DFT results

[PBE+D3(BJ)] IrTe2 in C2/m: ΔH_f = -0.30 eV/atom
[PET-MAD-S 1.6 (machine-learned potential)] tetragonal AgSn2 in I4/mmm, No. 139: ΔH_f = 0.14 eV/atom
[PET-OMAD-S (machine-learned potential)] GeSi4C5 in P3m1: ΔH_f = -0.13 eV/atom
[PBEsol] monoclinic ScTaO4 (scandium orthotantalate) in C2/c, No. 15 (remark: doubtful: it includes the strain energy of another functional's geometry): ΔH_f = -3.23 eV/atom
[LDA] monoclinic Ti4CN3 in C2/m, No. 12 (remark: doubtful: it includes the strain energy of another functional's geometry): ΔH_f = -1.88 eV/atom
[PBEsol] trigonal GeIn3SbSe7 in P3m1, No. 156 (remark: doubtful: it includes the strain energy of another functional's geometry): ΔH_f = -0.40 eV/atom
[SevenNet-0 (machine-learned potential)] rhombohedral LiGaS2 (lithium gallium disulfide) in R3m, No. 160: ΔH_f = -0.91 eV/atom
[PBEsol] rhombohedral ScGaMgO4 in R3m, No. 160: ΔH_f = -2.79 eV/atom
[MS2] tetragonal MgHgSe2 in P-4m2, No. 115: ΔH_f = -0.76 eV/atom
[MS2] trigonal B4N3Sb in P3m1, No. 156 (remark: doubtful: it includes the strain energy of another functional's geometry): ΔH_f = -0.23 eV/atom
[rev-vdW-DF2] orthorhombic GaInBN3 in Cmcm, No. 63: ΔH_f = -0.09 eV/atom
[PET-OMat-S (machine-learned potential)] orthorhombic Sn3Sb in Pmmm, No. 47 (remark: doubtful): ΔH_f = 0.05 eV/atom
[PBE+D3(BJ)] In2GaN3 in I-4m2: ΔH_f = -0.11 eV/atom
[PBE] orthorhombic VFeSi in Pnma, No. 62: ΔH_f = -0.48 eV/atom
[rev-vdW-DF2] monoclinic Ge5SnN8 in Pm, No. 6 (remark: doubtful: it includes the strain energy of another functional's geometry): ΔH_f = 0.00 eV/atom
[r2SCAN+rVV10] NaTiO3 in P4mm: ΔH_f = -2.42 eV/atom
[LDA] trigonal AuNiPdIn in P3m1, No. 156 (remark: doubtful: it includes the strain energy of another functional's geometry): ΔH_f = 0.10 eV/atom
[PBEsol] Ag2GeS3 in Cc (remark: doubtful: it includes the strain energy of another functional's geometry): ΔH_f = -0.21 eV/atom [lab value: Ag2GeS3 (Cmc21): formation enthalpy -198 kJ/mol (298 K, EMF)]
[PBEsol] triclinic PtPb3P2 in P1, No. 1: ΔH_f = 0.00 eV/atom
[r2SCAN] monoclinic Pd3NiGe4 in Pm, No. 6 (remark: doubtful: it includes the strain energy of another functional's geometry): ΔH_f = -0.37 eV/atom
[LDA] cubic HfSiO4 (hafnium(IV) silicate) in F-43m, No. 216 (remark: doubtful: it includes the strain energy of another functional's geometry): ΔH_f = -3.26 eV/atom [lab value: HfSiO4 (I41/amd): formation enthalpy -2050 kJ/mol (powder, 298 K, drop solution calorimetry)]
[LDA] tetragonal Hf4CrN5 in I4/m, No. 87 (remark: doubtful: it includes the strain energy of another functional's geometry): ΔH_f = -1.80 eV/atom
[PET-MAD-S 1.6 (machine-learned potential)] rhombohedral Li4AgCuAs2 in R3m, No. 160: ΔH_f = -0.52 eV/atom
[PW91] rhombohedral MoAg in R-3m, No. 166 (remark: doubtful: it includes the strain energy of another functional's geometry): ΔH_f = 0.53 eV/atom
[PBEsol] tetragonal HfTiO4 (hafnium titanate) in P-4m2, No. 115: ΔH_f = -3.30 eV/atom [lab value: HfTiO4 (orthorhombic alpha-PbO2 type, disordered, Pbcn): formation enthalpy -3.513 eV/atom (powder, 298 K, oxide-melt solution calorimetry with tabulated oxide enthalpies)]
[SCAN] ZnGeSe2 in R-3m (remark: doubtful: it includes the strain energy of another functional's geometry): ΔH_f = -0.30 eV/atom
[PBEsol] orthorhombic Ge2SSe in Pmm2, No. 25 (remark: doubtful: it includes the strain energy of another functional's geometry): ΔH_f = -0.25 eV/atom
[PBEsol] IrNiGe2 in P21/m: ΔH_f = -0.37 eV/atom
[LDA] hexagonal GeC11 in P-6m2, No. 187 (remark: doubtful: it includes the strain energy of another functional's geometry): ΔH_f = 0.94 eV/atom
[revPBE] rhombohedral YCoO3 (yttrium orthocobaltite) in R3c, No. 161 (remark: doubtful: it includes the strain energy of another functional's geometry): ΔH_f = -2.15 eV/atom
[PET-OMAD-S+D3(BJ) (machine-learned potential)] rhombohedral Sb2SSeTe in R3m, No. 160: ΔH_f = -0.20 eV/atom
[SevenNet-0 (machine-learned potential)] PdPtNi2 in Pmm2: ΔH_f = -0.04 eV/atom